Calculated properties

lead tellurite (PbTeO₃) [P2₁/m]; PBEsol; heat of formation -1.15 eV atom⁻¹
Nb₅C₆ [P6₃/mcm]; r2SCAN; atomic volume 12.0 Å3/atom
W₂MoTaN₄ [P3m1]; PBE; DOS near EF (about ±0.2 eV) 0.325 states/eV per atom
ordered WS₁.₅Se₀.₅, atomically thin sheet, in-plane uniaxial ε = +1%, ⊥ shortest lattice translation; CHGNet 0.3.0+D3(BJ) (machine-learned potential); strain-induced change in total energy 0.724 meV/atom; uniaxial stress (tension positive) 0.759 N/m
1T-TaSe2 [P-3m1]; r2SCAN+rVV10; DOS near EF (about ±0.2 eV) 0.534 states/eV per atom
YSc₂In₃N₆ [C2/m], +0.5% (010) biaxial strain; PBEsol (remark: doubtful); electron effective mass m* 0.21 m_0
LiGe₂N₃ [Cmc2₁]; PBEsol; calculated band-gap energy 2.92 eV [observed: band gap 4.16 eV]
ordered In₀.₂Ga₀.₆Al₀.₂Sb [R3m]; LDA (remark: doubtful: it includes the strain energy of another functional's geometry); heat of formation -0.11 eV atom⁻¹